Simulation summary

Calculations on La2Te5 (space group Cmcm) with r²SCAN+rVV10 yield a theoretical band gap in the presence of spin-orbit coupling of 0.00 eV.
Calculations on orthorhombic Zr2Te (space group #62) with r²SCAN yield a theoretical band gap in the presence of spin-orbit coupling of 0.00 eV.
Calculations on URh2B2C (space group I4/mmm) with r²SCAN yield a theoretical band gap in the presence of spin-orbit coupling of 0.00 eV.
Calculations on tetragonal Cu9SbAs2S12 (space group #121) with r²SCAN yield a theoretical band gap in the presence of spin-orbit coupling of 0.00 eV.
With r²SCAN, we obtain for trigonal AgIrAsO6 (space group #163) a theoretical band gap in the presence of spin-orbit coupling of 0.00 eV.
Calculations on triclinic Sb3SeS3 (space group #2) with r²SCAN+rVV10 yield a theoretical band gap in the presence of spin-orbit coupling of 0.00 eV.
With r²SCAN+rVV10, we obtain for rock-salt ScBi (space group Fm-3m) a theoretical band gap in the presence of spin-orbit coupling of 0.00 eV.
Calculations on tetragonal Yb2AlSi2 (space group #127) with r²SCAN yield a theoretical band gap in the presence of spin-orbit coupling of 0.00 eV. In experiments on it, the band gap is 0 eV (a metal, no gap).
Calculations on monoclinic TiTa2O6 (space group #12) with r²SCAN+U yield a theoretical band gap in the presence of spin-orbit coupling of 0.00 eV.
Calculations on monoclinic Sn3IrS8 (space group #12) with r²SCAN+rVV10 yield a theoretical band gap in the presence of spin-orbit coupling of 0.00 eV.
Calculations on trigonal Ba3MnSb2O6 (space group #164) with r²SCAN+U yield a theoretical band gap in the presence of spin-orbit coupling of 0.00 eV.
With r²SCAN, we obtain for hexagonal Sc6OsTe2 (space group #189) a theoretical band gap in the presence of spin-orbit coupling of 0.00 eV. Experimentally, it has a band gap of 0 eV (a metal, no gap).
Calculations on hexagonal InW3O9 (space group #183) with r²SCAN yield a theoretical band gap in the presence of spin-orbit coupling of 0.00 eV.
Calculations on La2TeI2 (space group R-3m) with r²SCAN+rVV10 yield a theoretical band gap in the presence of spin-orbit coupling of 0.00 eV.
Calculations on orthorhombic NaTa3N5 (space group #63) with r²SCAN yield a theoretical band gap in the presence of spin-orbit coupling of 0.00 eV.
Calculations on Bi2Ru2O7 (space group Fd-3m) with r²SCAN yield a theoretical band gap in the presence of spin-orbit coupling of 0.00 eV.
With r²SCAN, we obtain for cubic K4CaU3O12 (space group #229) a theoretical band gap in the presence of spin-orbit coupling of 1.80 eV.
Calculations on trigonal BiNiTeO6 (space group #163) with r²SCAN+U yield a theoretical band gap in the presence of spin-orbit coupling of 0.00 eV.
Calculations on rhombohedral Sr2MgPtO6 (space group #148) with r²SCAN yield a theoretical band gap in the presence of spin-orbit coupling of 0.00 eV.
Calculations on cubic ordered W0.5Mo0.5 (space group #227) with r²SCAN yield a theoretical band gap in the presence of spin-orbit coupling of 0.00 eV.
With r²SCAN, we obtain for monoclinic GdBi4O8 (space group #8) a theoretical band gap in the presence of spin-orbit coupling of 0.08 eV.
With r²SCAN, we obtain for tetragonal Zr2Sb (space group #139) a theoretical band gap in the presence of spin-orbit coupling of 0.00 eV.
With r²SCAN, we obtain for rutile OsO2 a theoretical band gap in the presence of spin-orbit coupling of 0.00 eV.
With r²SCAN, we obtain for Hg2ZnO3 (space group Cmc21) a theoretical band gap in the presence of spin-orbit coupling of 0.00 eV.
Calculations on U2RhC2 (space group I4/mmm) with r²SCAN yield a theoretical band gap in the presence of spin-orbit coupling of 0.00 eV. Experimentally, it has a band gap of 0 eV (a metal, no gap).
With r²SCAN, we obtain for Ni3Te2 (space group P21/m) a theoretical band gap in the presence of spin-orbit coupling of 0.00 eV.
Calculations on monoclinic YBi4S7 (space group #8) with r²SCAN+rVV10 yield a theoretical band gap in the presence of spin-orbit coupling of 0.00 eV.
With r²SCAN+rVV10, we obtain for tetragonal MnSbO (space group #129) a theoretical band gap in the presence of spin-orbit coupling of 0.00 eV.
With r²SCAN, we obtain for ScPtP (space group Pnma) a theoretical band gap in the presence of spin-orbit coupling of 0.00 eV.